Computed values

InF3 (Fm-3m) was studied in WC, where its volume equals 9.9 Å³ per atom. Measurements on InF3 (R-3c) find a volume of 15.19 Å³/atom (diffraction). Within AM05, Cu3In2AlO6 (C2/m) is found to have a bulk modulus of 139 GPa. monoclinic Li$_6$S$_2$HI (C2) ((001) plane strained biaxially by -3%) was studied in PBEsol+D3, where its mean electron effective mass equals 0.42 electron masses. monoclinic LuSbAs (C2) (+1.5% uniaxial strain parallel to [010]) was studied in PET-OMat-S (machine-learned potential), where its volume equals 24.3 Å³ per atom. monoclinic NiPt (P2) (+1.6% uniaxial strain parallel to [001]) was studied in GGA-PBE, where its density of states within about 0.2 eV of the Fermi level equals 1.573 states/eV per atom, its spin polarisation near the Fermi level equals -58.70 %, its largest spin moment on one atom equals 0.816 μB, its energy relative to the unstrained cell equals 2.487 meV/atom and its uniaxial stress, positive in tension equals 3.662 GPa. When unstrained Ni0.5Pt0.5 (alloy, Fm-3m) is measured, the ordered moment is 0.28 μB (for Ni, magnetic diffuse neutron scattering). orthorhombic PTaO$_4$ (Cmcm) (at the lattice parameters of PVO$_4$) was studied in r²SCAN+D3(BJ)-ATM, where its theoretical band gap equals 0.00 eV. orthorhombic FeCoNi$_2$ (Pmm2) was studied in GGA-PBEsol, where its net magnetic moment equals 1.41 μB per atom. Within GW (G0W0 from PBE), monoclinic KH$_2$PO$_3$Te (Cm) is found to have a theoretical band gap of 5.32 eV. Within r²SCAN, tetragonal Ba$_2$TaRuO$_6$ (P4/mmm) (-1% uniaxial strain parallel to [100]) is found to have a lattice constant c of 8.126 Å, a density of 8.106 g/cm³, a mean distance to the nearest neighbour of 2.149 Å, a shortest distance from Ta to its first shell of neighbours of 1.961 Å, a longest distance from Ta to its first shell of neighbours of 2.042 Å and a mean transverse strain of 0.256 %. tetragonal MgMnS$_2$ (P$\bar{4}$m2) was studied in PET-OMat-S (machine-learned potential), where its elastic Debye temperature equals 315.4 K. orthorhombic HfSn$_3$Se$_8$ (Cmmm) was studied in GGA-PBE (remark: doubtful: the average over energy may be far from the value at the Fermi level itself, and can even change the other way), where its density of states within about 0.4 eV of the Fermi level equals 0.354 states/eV per atom. VTiSi2 (Cmmm) (+1.5% uniaxial strain along [001]) was studied in MACE-MPA-0 (machine-learned potential), where its volume equals 13.6 Å³ per atom. hexagonal CoSe (P6$_3$/mmc) was studied in rSCAN, where its theoretical band gap equals 0.00 eV. rhombohedral PbC (R$\bar{3}$m) was studied in LDA, where its density of states within about 0.2 eV of the Fermi level equals 0.338 states/eV per atom and its mean Fermi velocity equals 7.719 10⁵ m/s. Within GGA-PBEsol, tetragonal Na$_2$La$_2$Si$_3$O$_{10}$ (I4/mmm) (remark: without LO-TO splitting) is found to have a highest zone-center phonon frequency of 1046 cm⁻¹. rock-salt YN (Fm-3m) was studied in GGA-PBE, where its volume equals 14.7 Å³ per atom. When YN (Fm-3m) is measured, the volume is 14.65 Å³/atom (diffraction). tetragonal ordered Cd$_{0.5}$Hg$_{0.5}$S (P$\bar{4}$m2) was studied in PBE+D4 (remark: doubtful: the gap is so narrow that the bands may be inverted), where its hole mass (harmonic mean over directions) equals 0.107 m_e. Within GGA-PBEsol, orthorhombic BaTeF$_6$ (Fdd2) (+2% uniaxial strain parallel to [010]) is found to have a mean electron effective mass of 3.62 electron masses. tetragonal HfZr$_2$NbO$_8$ (P$\bar{4}$m2) ((110) plane strained biaxially by -2%) was studied in GGA-PBEsol, where its energy relative to the unstrained cell equals 12.55 meV/atom and its mean in-plane stress, positive in tension equals -9.403 GPa. hexagonal TaVN$_2$ (P$\bar{6}$m2) (external pressure of 12 GPa) was studied in GGA-PBEsol, where its density of states within about 0.2 eV of the Fermi level equals 0.094 states/eV per atom. Within GGA-PBEsol, trigonal K$_2$NaCl$_3$ (P$\bar{3}$m1) ((0001) plane strained biaxially by +2.4%) is found to have a mean electronic relative permittivity of 2.376, a long-wavelength refractive index (mean over directions) of 1.542 and a birefringence (extraordinary less ordinary index) of 0.000. Within GGA-PBEsol, hexagonal SnSeTe (P6$_3$mc) (at the lattice parameters of MoSeTe) (remark: doubtful) is found to have a density of states within about 0.2 eV of the Fermi level of 0.597 states/eV per atom. monoclinic ordered Hf$_{0.5}$Ti$_{0.5}$VO$_4$ (Cm) was studied in GGA-PBE, where its largest spin moment on one atom equals 0.928 μB. trigonal HfWC$_2$ (P3m1) was studied in r²SCAN (remark: doubtful: it includes the strain energy of another functional's geometry), where its formation energy equals -0.10 eV per atom.